r2SCAN run on Li6PO5Br (F-43m), +0.5% biaxial strain in the (001) plane finished: V/N = 10.9 Å³ per atom
mBJ run on ZrSiO4 (Cmmm) finished: CBM effective mass = 0.73 m0
PBEsol run on Sr2UNiO6 (Fm-3m, #225) finished: largest on-site spin moment = 1.430 Bohr magnetons, arithmetic mean of the Voigt and Reuss shear moduli = 50.49 GPa, polycrystalline Young's modulus (Hill) = 135.0 GPa, C11 = 226.5 GPa, C12 = 93.60 GPa, C44 = 41.97 GPa
TPSS run on Sb2STe2 (Imm2, #44), in the In2STe2 lattice finished: density of states within about 0.2 eV of the Fermi energy = 0.336 states/eV per atom
CHGNet 0.3.0 (machine-learned potential) run on PdGe2 (Cmce) finished: V/N = 17.7 Å³ per atom
rMGGAC run on layered perovskite Sr2MoO4, uniaxial strain ε = +1% along [001] finished: density of states within about 0.2 eV of the Fermi energy = 0.317 states/eV per atom
evGW0@r²SCAN run on K2MnCl4Br2 (I4/mmm, #139) finished: computed VBM–CBM gap = 3.13 eV
SevenNet-l3i5 (machine-learned potential) run on Cu2Al2GeO6 (C2/m, #12) (remark: without LO-TO splitting) finished: top zone-centre optical mode = 714 cm⁻¹
r²SCAN+D3(BJ) run on W4S7Te (P3m1, #156) finished: C33 = 54.80 GPa, C44 = 17.30 GPa, νH = 0.207
HSE06 run on Heusler TiRu2Al (Fm-3m, #225) finished: C44 = 96.19 GPa, νH = 0.309, aggregate compressional wave velocity VP = 6.663 km s⁻¹, polycrystalline transverse sound velocity = 3.506 km s⁻¹, Debye temperature ΘD from the average sound velocity = 487.9 K
TM run on Fe3CoPt2Ni2 (Pmmm, #47) finished: net magnetic moment μ = 1.53 Bohr magnetons per atom
r2SCAN run on Mg3Zn3S5Se (P1, #1), uniaxial strain ε = +2.4% along [100] finished: hole effective mass mh* harmonically averaged over directions = 0.591 m0, elastic strain energy = 2.668 meV per atom, uniaxial stress (tension positive) = 1.713 GPa
SevenNet-0 (machine-learned potential) run on Y4Ta2O11 (P-1, #2) (remark: without LO-TO splitting) finished: top zone-centre optical mode = 774 cm⁻¹
HSE06 run on CsRbK4Cl6 (C2/m, #12) finished: computed lowest direct band-gap energy E_dir = 6.272 eV
HSE06 run on MoSn2 (Fddd, #70) finished: computed VBM–CBM gap = 0.00 eV
HSE06 run on KTlAu2I4 (I222, #23) finished: V/N = 41.9 Å³ per atom
PBEsol+D3(BJ) run on C8H6O2 (P2_1/c, #14) finished: computed VBM–CBM gap = 2.99 eV
SevenNet-l3i5 (machine-learned potential) run on Li2YScTe4 (Imma, #74) finished: bulk modulus K = 36 GPa
r2SCAN run on Sc3Cu4 (I4/mmm) finished: net magnetic moment μ = 0.15 Bohr magnetons per atom
WC run on Au2CdGeS4 (Pmn2_1, #31) (remark: doubtful: it includes the strain energy of another functional's geometry) finished: E_form = -0.18 eV/atom
rev-vdW-DF2 run on Sb4MnSe8 (R-3m) finished: net magnetic moment μ = 0.29 Bohr magnetons per atom
PBEsol run on zircon-type ScVO4 finished: V/N = 11.7 Å³ per atom; vs experimental value: volume = 11.79 Å³/atom (296 K, diffraction)
TASK run on Al2Te2S3 (C2/m), on the lattice of Ga2Te2S3 (remark: doubtful) finished: hole effective mass mh* harmonically averaged over directions = 0.317 m0
r²SCAN+D3(BJ) run on Lu2S3 (R-3m) finished: median energy of optical transitions = 6.164 eV